{"compound": "MgSiP2", "space_group": "Pna2_1", "system": "(010) face, thickness t = 12.1 Å", "method": "HSE06@PBE", "theoretical band gap [eV]": 2.4, "measured": "bulk MgSiP2 (chalcopyrite, I-42d): band gap = 2.03 eV"}
{"compound": "Mo3WSe2Te6", "space_group": "P3m1", "system": "Br at the Se position (Br_Se) (next to 3 W), 1-in-6 replacement", "method": "rev-vdW-DF2", "a [angstrom]": 3.475, "lattice parameter c [angstrom]": 27.62, "mean dopant-site bond length (CN = 3) [angstrom]": 2.698, "volumetric strain based on volume per atom [%]": -0.133}
{"compound": "tungsten molybdenum nitride (W2MoN3)", "space_group": "Cm", "system": "(010) face, thickness t = 7.2 Å", "method": "DFT (PBE)", "average nearest-neighbor distance ⟨dNN⟩ [angstrom]": 2.117, "geometric slab thickness excluding atomic radii [angstrom]": 5.620, "shortest interatomic contact [angstrom]": 2.064}
{"compound": "Cu-Sn compound Cu3Sn", "space_group": "P6_3/mmc", "system": "(0001) face, thickness t = 8.5 Å", "method": "WC", "theoretical band gap [eV]": 0.0, "measured": "bulk Cu3Sn (Cmcm): band gap = 0 eV (metallic, no gap)"}
{"compound": "potassium palladium chloride (K2PdCl4)", "space_group": "P4/mmm", "method": "GW (G₀W₀@PBE)", "theoretical band gap [eV]": 4.0, "measured": "optical gap = 1.83 eV (single crystal, 8 K, optical absorption)"}
{"compound": "Cd2MgSeTe2", "space_group": "P3m1", "system": "(11-20) face, thickness t = 4.5 Å", "method": "PET-MAD-S 1.6 (machine-learned potential)", "γ_surf [J/m²]": 0.3}
{"compound": "TiW2CN2", "space_group": "P-6m2", "system": "neutral C-on-N antisite, 24-atom cell, from the pure elements", "method": "DFT (PBEsol)", "energy of formation [eV]": 1.7}
{"compound": "Sc6Se3Te2S4", "system": "sheet", "method": "DFT (PBEsol)", "remark": "doubtful: the cell and its end members may not have kept one structure", "enthalpy of mixing from the two-dimensional end members Sc2SeTe2 and Sc2SeS2 of the same structure type [meV/atom]": 30.93}
{"compound": "MoWSSe3", "space_group": "Pmn2_1", "system": "two-dimensional crystal, 1 monolayer", "method": "r2SCAN+D3(BJ)", "hole eff. mass (directional harmonic avg.) [m_0]": 0.509}
{"compound": "chromium boride (CrB)", "space_group": "Cmcm", "system": "(001) face, thickness t = 15.9 Å", "method": "DFT (PBEsol)", "remark": "doubtful: differences from other cells or methods may come from unequal k-meshes, smearings or other settings", "largest single-site spin moment (m_max) [μB]": 1.074}
{"compound": "Ga3Te2Se", "system": "two-dimensional crystal", "method": "DFT (r2SCAN)", "formation energy per atom [eV atom⁻¹]": -0.5}
{"compound": "gallium aluminum arsenide (GaAlAs2)", "space_group": "P3m1", "method": "DFT (r2SCAN)", "remark": "doubtful: it includes the strain energy of another functional's geometry", "formation energy per atom [eV atom⁻¹]": -0.5}
{"compound": "α-cristobalite SiO2", "space_group": "P4_12_12", "system": "(100) face, thickness t = 5.0 Å", "method": "DFT-LDA", "EA [eV]": 3.3, "measured": "SiO2 (phase not stated): electron affinity = 0.9 eV"}
{"compound": "AgInTe2", "space_group": "I-42d", "system": "(110) surface, 9.1 Å film", "method": "revTPSS", "EA [eV]": 4.0}
{"compound": "Sn2Se3S", "space_group": "R-3m", "method": "mBJ", "remark": "doubtful", "hole eff. mass (directional harmonic avg.) [m_0]": 0.885}
{"compound": "Bi2TeSSe", "space_group": "Pm", "method": "PBE+D3(BJ)", "hole eff. mass (directional harmonic avg.) [m_0]": 0.184, "enthalpy of mixing ΔH_mix from the P2/m end members Bi2Te2Se and Bi2S2Se [meV/atom]": 21.97}
{"compound": "hcp Ag", "space_group": "P63/mmc", "system": "(0001) surface, 12.0 Å film", "method": "DFT (r2SCAN)", "electron work function [eV]": 4.4, "measured": "Ag (phase not stated): work function = 4.5 eV (W0 in W = W0 + alpha T, extrapolated to 0 K, thermionic emission)"}
{"compound": "ZnS2", "space_group": "Pa-3", "system": "(001) surface, 9.0 Å film", "method": "HSE06@PBE", "theoretical band gap [eV]": 2.4, "measured": "bulk ZnS2 (Pa-3): band gap = 2.7 eV"}
{"compound": "rock-salt VC", "space_group": "Fm-3m", "system": "(001) face, thickness t = 16.5 Å", "method": "DFT-LDA", "N(E) within ~0.2 eV of EF [states/eV per atom]": 0.558}
{"compound": "FeB-type TiSi", "space_group": "Pnma", "system": "(100) face, thickness t = 6.5 Å", "method": "DFT (PBEsol)", "electron work function [eV]": 3.0}
{"compound": "Si3CGe2", "space_group": "P3m1", "method": "DFT (PBEsol)", "N(E) within ~0.2 eV of EF [states/eV per atom]": 0.144}
{"compound": "MoO2Br2", "system": "Cl at the O position (Cl_O) (site 2 of 2) in a sheet, 25% Cl substitution", "method": "DFT (PBEsol)", "VBM depth below vacuum [eV]": 5.7}
{"compound": "Co3Si", "space_group": "P63/mmc", "system": "(0001) surface, 3.9 Å film", "method": "DFT (PBEsol)", "N(E) within ~0.2 eV of EF [states/eV per atom]": 2.419}
{"compound": "Si5C", "space_group": "I-4m2", "system": "P at the Si position (P_Si) (site 2 of 3), 1-in-45 replacement", "method": "DFT (PBEsol)", "a [angstrom]": 3.567, "lattice parameter c [angstrom]": 15.35, "mean dopant-site bond length (CN = 4) [angstrom]": 2.271, "volumetric strain based on volume per atom [%]": -0.350}